crystal, symmetry, case, functional, result, measured
Hf3Pt3ZnSb2, Imm2, temperature: 300, "self-consistent phonons (a learned potential corrected by r²SCAN, on DFT's structure as the potential relaxed it when warm)", minimum static SCPH frequency in the supercell at 300 K with a machine-learned potential corrected to r2SCAN 24 1/cm; SCPH static frequency of the lowest cell-doubling phonon at 300 K with an r2SCAN-corrected MLIP 46 1/cm; static SCPH frequency of the lowest zone-center optical mode at 300 K using an r2SCAN-corrected MLIP 82 1/cm; anharmonicity measure σ at 300 K from SCPH with an r2SCAN-corrected potential 0.15; mean atomic volume at 300 K by SCPH with an r²SCAN-corrected machine-learned force field 20.88 Å³/atom; SCPH lattice vibrational free energy at 300 K (r2SCAN-corrected machine-learned force field) -36.5 meV per atom, -
trigonal ZrLi₂F₆, -, temperature: 300, "self-consistent phonons (a learned potential corrected by r²SCAN, on DFT's structure as the potential relaxed it when warm)", "minimum static SCPH frequency in the supercell at 300 K with a machine-learned potential corrected to r2SCAN 77 1/cm; SCPH static frequency of the lowest cell-doubling phonon at 300 K with an r2SCAN-corrected MLIP 79 1/cm; static SCPH frequency of the lowest zone-center optical mode at 300 K using an r2SCAN-corrected MLIP 162 1/cm; lowest optical ω_static(Γ), if polar (SCPH, 300 K, r2SCAN-corrected MLP) 162 1/cm; anharmonicity measure σ at 300 K from SCPH with an r2SCAN-corrected potential 0.27; mean atomic volume at 300 K by SCPH with an r²SCAN-corrected machine-learned force field 11.24 Å³/atom", volume 11.12 Å³/atom (diffraction)
Cu2InGaO4, R-3m, temperature: 300, "self-consistent phonons (a learned potential corrected by r²SCAN, on DFT's structure as the potential relaxed it when warm)", "minimum static SCPH frequency in the supercell at 300 K with a machine-learned potential corrected to r2SCAN 26 1/cm; SCPH static frequency of the lowest cell-doubling phonon at 300 K with an r2SCAN-corrected MLIP 26 1/cm; static SCPH frequency of the lowest zone-center optical mode at 300 K using an r2SCAN-corrected MLIP 42 1/cm; lowest optical ω_static(Γ), if polar (SCPH, 300 K, r2SCAN-corrected MLP) 42 1/cm; anharmonicity measure σ at 300 K from SCPH with an r2SCAN-corrected potential 0.23; mean atomic volume at 300 K by SCPH with an r²SCAN-corrected machine-learned force field 12.38 Å³/atom", -
cubic ZrMgF₆, -, temperature: 300, "self-consistent phonons (a learned potential corrected by r²SCAN, on DFT's structure as the potential relaxed it when warm)", minimum static SCPH frequency in the supercell at 300 K with a machine-learned potential corrected to r2SCAN 23 1/cm; SCPH static frequency of the lowest cell-doubling phonon at 300 K with an r2SCAN-corrected MLIP 26 1/cm; static SCPH frequency of the lowest zone-center optical mode at 300 K using an r2SCAN-corrected MLIP 23 1/cm; anharmonicity measure σ at 300 K from SCPH with an r2SCAN-corrected potential 0.27; mean atomic volume at 300 K by SCPH with an r²SCAN-corrected machine-learned force field 15.86 Å³/atom; SCPH lattice vibrational free energy at 300 K (r2SCAN-corrected machine-learned force field) 15.2 meV per atom, -
cubic CsPbF3, Pm-3m, temperature: 300, "self-consistent phonons (a learned potential corrected by r²SCAN, on DFT's structure as the potential relaxed it when warm)", "minimum static SCPH frequency in the supercell at 300 K with a machine-learned potential corrected to r2SCAN 9 1/cm; SCPH static frequency of the lowest cell-doubling phonon at 300 K with an r2SCAN-corrected MLIP 9 1/cm; static SCPH frequency of the lowest zone-center optical mode at 300 K using an r2SCAN-corrected MLIP 48 1/cm; lowest optical ω_static(Γ), if polar (SCPH, 300 K, r2SCAN-corrected MLP) 48 1/cm; degree of anharmonicity σ at 300 K from SCPH, as relaxed with a machine-learning potential corrected to r²SCAN 0.5; mean atomic volume at 300 K by SCPH with an r²SCAN-corrected machine-learned force field 22.81 Å³/atom", volume 21.77 Å³/atom (diffraction)
ScKTe₂, "R3̄m, No. 166", temperature: 300, "self-consistent phonons (a learned potential corrected by r²SCAN+rVV10, on DFT's structure as the potential relaxed it when warm)", "minimum static SCPH frequency in the supercell at 300 K with a machine-learned potential corrected to r2SCAN 34 1/cm; SCPH static frequency of the lowest cell-doubling phonon at 300 K with an r2SCAN-corrected MLIP 34 1/cm; static SCPH frequency of the lowest zone-center optical mode at 300 K using an r2SCAN-corrected MLIP 91 1/cm; degree of anharmonicity at 300 K (SCPH, machine-learned potential corrected to r2SCAN+rVV10) 0.23; mean atomic volume at 300 K by SCPH with an r²SCAN-corrected machine-learned force field 32.45 Å³/atom; SCPH lattice vibrational free energy at 300 K (r2SCAN-corrected machine-learned force field) -46.5 meV per atom", -
ZrThF₈, "P4̄2m, No. 111", temperature: 300, "self-consistent phonons (a learned potential corrected by r²SCAN, on DFT's structure as the potential relaxed it when warm)", minimum static SCPH frequency in the supercell at 300 K with a machine-learned potential corrected to r2SCAN -23 1/cm; SCPH static frequency of the lowest cell-doubling phonon at 300 K with an r2SCAN-corrected MLIP -11 1/cm; static SCPH frequency of the lowest zone-center optical mode at 300 K using an r2SCAN-corrected MLIP -23 1/cm; anharmonicity measure σ at 300 K from SCPH with an r2SCAN-corrected potential 0.26; mean atomic volume at 300 K by SCPH with an r²SCAN-corrected machine-learned force field 12.83 Å³/atom, -
TlK₂AsS₃, "Cm, No. 8", temperature: 300, "self-consistent phonons (a learned potential corrected by r²SCAN+rVV10, on DFT's structure as the potential relaxed it when warm)", "minimum static SCPH frequency in the supercell at 300 K with a machine-learned potential corrected to r2SCAN 22 1/cm; SCPH static frequency of the lowest cell-doubling phonon at 300 K with an r2SCAN-corrected MLIP 23 1/cm; static SCPH frequency of the lowest zone-center optical mode at 300 K using an r2SCAN-corrected MLIP 52 1/cm; lowest optical ω_static(Γ), if polar (SCPH, 300 K, r2SCAN-corrected MLP) 52 1/cm; anharmonicity measure σ at 300 K from SCPH with an r2SCAN-corrected potential 0.26; mean atomic volume at 300 K by SCPH with an r²SCAN-corrected machine-learned force field 27.87 Å³/atom", -
cubic CdCsBr₃, -, temperature: 300, "self-consistent phonons (a learned potential corrected by r²SCAN, on DFT's structure as the potential relaxed it when warm)", "minimum static SCPH frequency in the supercell at 300 K with a machine-learned potential corrected to r2SCAN 20 1/cm; SCPH static frequency of the lowest cell-doubling phonon at 300 K with an r2SCAN-corrected MLIP 20 1/cm; static SCPH frequency of the lowest zone-center optical mode at 300 K using an r2SCAN-corrected MLIP 42 1/cm; lowest optical ω_static(Γ), if polar (SCPH, 300 K, r2SCAN-corrected MLP) 42 1/cm; degree of anharmonicity σ at 300 K from SCPH, as relaxed with a machine-learning potential corrected to r²SCAN 0.44; SCPH lattice vibrational free energy at 300 K (r2SCAN-corrected machine-learned force field) -88.0 meV per atom", -
MgRbSb, "P4/nmm, No. 129", temperature: 300, "self-consistent phonons (a learned potential corrected by r²SCAN+rVV10, on DFT's structure as the potential relaxed it when warm)", "minimum static SCPH frequency in the supercell at 300 K with a machine-learned potential corrected to r2SCAN 20 1/cm; SCPH static frequency of the lowest cell-doubling phonon at 300 K with an r2SCAN-corrected MLIP 20 1/cm; static SCPH frequency of the lowest zone-center optical mode at 300 K using an r2SCAN-corrected MLIP 63 1/cm; degree of anharmonicity at 300 K (SCPH, machine-learned potential corrected to r2SCAN+rVV10) 0.22; mean atomic volume at 300 K by SCPH with an r²SCAN-corrected machine-learned force field 34.03 Å³/atom; SCPH lattice vibrational free energy at 300 K (r2SCAN-corrected machine-learned force field) -49.0 meV per atom", -